Simulation summary

At the GW (G₀W₀@HSE06) level, rhombohedral BaTa2As2O11 in No. 166 (-1.2% biaxial strain in the (11-20) plane) shows a theoretical energy band gap of 5.25 eV.

According to hybrid DFT (HSE06), Rb2LaScS4 in P2/m has a theoretical energy band gap of 3.00 eV.

According to hybrid DFT (HSE06), rhombohedral Pb4HgSSe4 in No. 160 has a theoretical energy band gap of 1.22 eV.

According to DFT (r2SCAN), tetragonal WRh5Al4 in No. 123 has a theoretical energy band gap of 0.00 eV.

At the HISS level, In3PAs2 in Imm2 shows a theoretical energy band gap of 1.00 eV. Experiment gives In3PAs2 (alloy, F-43m) a band gap of 0.7 eV (0 K, transmission edge and photoluminescence).

At the DFT-PBEsol level, tetragonal lithium carbodiimide in No. 139 shows a theoretical energy band gap of 3.63 eV.

At the HSE12s level, Fe2Si in P-3m1 (+2.25% shear strain between [0001] and [11-20]) shows a theoretical energy band gap of 0.00 eV.

At the DD-PBE0 level, SiC3O8 in C2 shows a theoretical energy band gap of 11.27 eV.

At the WC level, orthorhombic tellurium dioxide in No. 43 (+2% uniaxial strain along [010]) shows a theoretical energy band gap of 3.13 eV. When unstrained TeO2 (amorphous) is measured, the optical gap is 3.44 eV.

At the DFT (LDA) level, cubic Cd3ZnO4 in No. 215 (+1% biaxial strain in the (110) plane) shows a theoretical energy band gap of 0.00 eV. In experiments on unstrained Cd3ZnO4 (alloy, Fm-3m), the optical gap is 2.8 eV.

At the hybrid DFT (HSE06) level, hexagonal molybdenum(VI) oxide in No. 173 shows a theoretical energy band gap of 3.59 eV. Experiment gives MoO3 (orthorhombic alpha-MoO3, Pnma) a band gap of 3.2 eV.

At the DFT-PBEsol level, Na2LaBiS4 in P2/m (+1% uniaxial strain along [100]) shows a theoretical energy band gap of 1.85 eV.

At the HSE12 level, Co6Zn3Si2Ge in Cmmm (+2% biaxial strain in the (001) plane, other dimensions held) shows a theoretical energy band gap of 0.00 eV.

According to WC, cubic Li2PtIn in No. 216 has a theoretical energy band gap of 0.00 eV.

At the SCAN0 level, rhombohedral TiP2S6 in No. 146 shows a theoretical energy band gap of 3.15 eV.

At the hybrid DFT (HSE06) level, BaPt2Zn2 in I4/mmm shows a theoretical energy band gap of 0.00 eV.

At the DFT (LDA) level, hexagonal Sc2Pb in No. 194 (on the lattice of Sc2Sn) shows a theoretical energy band gap of 0.00 eV.

According to HSE06+D3(BJ), HfZrS3Te in Cm (-0.75% biaxial strain in the (100) plane) (remark: doubtful: the gap is so narrow that the bands may be crossed or inverted) has a theoretical energy band gap of 0.14 eV.

According to DFT (r2SCAN), tetragonal beryllium selenide in No. 129 has a theoretical energy band gap of 3.25 eV. Experimentally, BeSe (adamantine, F-43m) has a band gap of 4.3 eV (300 K).

At the HSE06+D3(BJ) level, trigonal TiPtS3Se in No. 156 (+0.8% biaxial strain in the (0001) plane) shows a theoretical energy band gap of 0.52 eV.

According to r²SCAN+rVV10+SOC, monoclinic strontium triarsenide in No. 12 (on the lattice of BaAs3) has a theoretical energy band gap of 0.00 eV.

At the hybrid DFT (HSE06) level, monoclinic ZnHgSe2 in No. 8 shows a theoretical energy band gap of 0.92 eV.

According to hybrid DFT (HSE06), hexagonal Nb3N in No. 187 has a theoretical energy band gap of 0.00 eV.

According to DFT (r2SCAN), FeSn4 in I4/mmm has a theoretical energy band gap of 0.00 eV.

According to DFT (r2SCAN), hexagonal Nb4GePN2 in No. 187 has a theoretical energy band gap of 0.00 eV.

According to hybrid DFT (HSE06), rhombohedral Ba2PdSe in No. 166 has a theoretical energy band gap of 1.18 eV.

At the MVS level, cubic Nb2MoRu in No. 225 shows a theoretical energy band gap of 0.00 eV.

At the DFT (LDA) level, AlBiSe in P21/m shows a theoretical energy band gap of 0.47 eV.

At the hybrid DFT (HSE06) level, hexagonal FrLuS2 in No. 194 shows a theoretical energy band gap of 2.98 eV.

At the HISS level, monoclinic Mg2CdZnO4 in No. 8 (-0.5% biaxial strain in the (001) plane) shows a theoretical energy band gap of 3.84 eV.

At the HSE12s level, rhombohedral Cu3AsSe3S in No. 160 shows a theoretical energy band gap of 0.00 eV.

At the HSEsol level, cubic TiMo3CN3 in No. 221 shows a theoretical energy band gap of 0.00 eV.